Calculated properties

* CdHgSi$_{2}$As$_{4}$ (P222$_{1}$, orthorhombic): r2SCAN volume 24 Å³/atom
* CuSn2As3 (Cc): r2SCAN+rVV10 volume 25 Å³/atom
* Na$_{4}$Si$_{3}$B$_{3}$O$_{12}$I (P$\bar{4}$3n, cubic): r2SCAN+rVV10 volume 13 Å³/atom
* TiPbBa$_{2}$O$_{6}$ (Pm, monoclinic): r2SCAN volume 14 Å³/atom
* V$_{2}$Hg$_{3}$O$_{6}$ (P$\bar{1}$, triclinic): r2SCAN+rVV10 volume 15 Å³/atom
* NbSrCN (Pmmn, orthorhombic): r2SCAN volume 16 Å³/atom
* tungsten triboride (P$\bar{6}$m2, hexagonal): r2SCAN volume 9 Å³/atom
* HfZrC (Imma): r2SCAN volume 17 Å³/atom
* MgLi$_{2}$SiTe$_{2}$Se$_{2}$ (Pc, monoclinic): r2SCAN volume 27 Å³/atom
* W$_{4}$Si$_{11}$N$_{20}$ (P$\bar{3}$m1, trigonal): r2SCAN volume 10 Å³/atom
* Hf$_{9}$Na$_{2}$N$_{12}$ (C2/m, monoclinic): r2SCAN volume 13 Å³/atom
* zinc tantalate (P$\bar{3}$1m, trigonal): r2SCAN volume 12 Å³/atom; vs experimental value: ZnTa2O6 (Pbcn): volume 11.32 Å³/atom (diffraction)
* Mg3HgTe4 (I-42m): r2SCAN+rVV10 volume 34 Å³/atom
* sodium bismuth disulfide (P4$_{1}$2$_{1}$2, tetragonal): r2SCAN+rVV10 volume 23 Å³/atom
* CrB-type GaLa (Cmcm, orthorhombic): r2SCAN volume 28 Å³/atom
* Sn$_{3}$Ag$_{2}$PtNa$_{3}$ (Cmc2$_{1}$, orthorhombic): r2SCAN volume 22 Å³/atom